First-principles data

HSE06 gives AgBiF$_4$ (space group P$\bar{6}$) an E$_f$ of -2.00 eV/atom.
r2SCAN+U gives Fe8Si3O16 (space group P1) a highest magnetic moment on any atom of 3.93 Bohr magnetons, a magnetisation μ$_{0M}$ of 1.09 T and an energy of the lowest non-ferromagnetic order relative to the ferromagnetic state of -87 meV per magnetic atom.
r2SCAN+rVV10 predicts that K$_2$CoI$_4$ (space group P2$_1$/m) has a volume of 39.4 Å³ per atom.
r2SCAN gives Pt$_2$Sn$_3$Bi$_3$ (space group R$\bar{3}$) a magnetization M of 0.00 μB per atom.
PBE gives Ba$_2$SmBiO$_6$ (space group C2/m) (remark: 4f moments left out) a magnetization M of 0.00 μB per atom.
PBE predicts that BeBON (space group R3m) has a density of 3.21 g/cc, a decomposition energy (negative if stable) of 158 meV/atom and a crystal binding energy relative to isolated atoms of 6.43 eV/atom.
r2SCAN+rVV10 predicts that Ca$_4$CdZnS$_4$ (space group I4/mmm) has a density of 3.28 g/cc, a crystal binding energy relative to isolated atoms of 4.19 eV/atom and a Fermi-level density of states of 0.097 per eV per atom.
PBE predicts that Cs2NaMn3F12 (space group R-3) has a highest magnetic moment on any atom of 3.18 Bohr magnetons, a magnetisation μ$_{0M}$ of 0.45 T and an energy of the lowest non-ferromagnetic order relative to the ferromagnetic state of 0.0 meV per magnetic atom.
r2SCAN+rVV10 gives RbBaInThTe$_5$ (space group Cmc2$_1$) a bulk modulus B$_0$ of 23 GPa.
PBE gives Rh$_2$Ga (space group Cmmm) a density of 10.71 g/cc, a crystal binding energy relative to isolated atoms of 5.04 eV/atom and a Fermi-level density of states of 0.92 per eV per atom.
r2SCAN gives EuLu$_2$O$_4$ (space group Cmcm) a magnetization M of 0.00 μB per atom. Measurements on EuLu2O4 (Pnma) find a saturation moment per atom of 1 μB (powder, in a saturating field, 1.8 K, SQUID magnetization to 5 T).
r2SCAN gives BaCaTa2O6 (space group P4/mmm) a calculated E$_g$ of 0.00 eV.
r2SCAN+rVV10 gives CuCl$_4$ (space group P2$_1$/c) a volume of 23.1 Å³ per atom.
PBE gives SbPO4 (space group P21/m) a calculated E$_g$ of 4.05 eV.
r2SCAN linear response, Monte Carlo gives Cr$_3$VS$_4$ (space group P$\bar{1}$) an antiferromagnetic ordering temperature T_N from linear-response exchange parameters of 494 K.
r2SCAN gives RbBiCu$_2$F$_8$ (space group I422) a calculated E$_g$ of 2.18 eV.